First-principles data

We ran vdW-DF-cx on KBaH₃ (space group Pm3̄m) and found that its volume is 20.4 Å³ per atom.
We ran MACE-MPA-0 (machine-learned potential) on YN (space group P6₃/mmc) and found that its volume is 17.4 Å³ per atom. As measured, YN (Fm-3m) has a volume of 14.65 Å³/atom (diffraction).
When Mo₃Fe₃Al₂C₂ (space group P4̄m2) (8 GPa) is calculated with DFT-PBE, the volume is 12.2 Å³ per atom.
We ran PET-OMat-S (machine-learned potential) on Tl₂Ga₂SeTe₃ (space group Fmm2) and found that its volume is 31.4 Å³ per atom.
We ran PET-OMat-S (machine-learned potential) on Ba₂ScTaO₆ (space group P4/mmm) (-1.2% biaxial strain parallel to (001)) and found that its volume is 14.2 Å³ per atom.
When ZrP₂S₆ (space group Fdd2) (+1.2% biaxial strain parallel to (100)) is calculated with DFT-PBEsol, the volume is 27.8 Å³ per atom.
When YAl₃O₆ (space group C2/m) is calculated with DFT-PBE, the volume is 11.7 Å³ per atom.
When SrCaAl₂O₆ (space group P4/mmm) (-0.75% uniaxial deformation along [001]) is calculated with MACE-MPA-0 (machine-learned potential), the volume is 11.1 Å³ per atom.